A15 PtV₃ [Pm-3n], +1% biaxial strain parallel to (001)
functional: r2SCAN meta-GGA
volume: 13.9 Å³ per atom
experiment: unstrained PtV3 (Pm-3n): volume = 13.95 Å³/atom (diffraction)

Al₂Bi₃O₉Ru [P-3m1]
functional: r2SCAN meta-GGA
volume: 11.3 Å³ per atom

Mg2CdZnO4 [P3m1], +2.4% biaxial strain in the (0001) plane
functional: optPBE-vdW
volume: 13.7 Å³ per atom

CoNiPtRu₃ [P4mm]
functional: AM05
volume: 12.6 Å³ per atom

Ir₂O₆Sr [P-31m]
functional: MACE-MPA-0 (machine-learned potential)
volume: 14.6 Å³ per atom

Pb5SnZnSe7 [R3m]
functional: DFT (PBEsol)
volume: 26.5 Å³ per atom

Bi₄SiSnZn₂ [I-4]
functional: PET-OMAD-S (machine-learned potential)
volume: 32.0 Å³ per atom

Ga₄Pd₂Sc₃ [P-6]
functional: AM05
volume: 16.9 Å³ per atom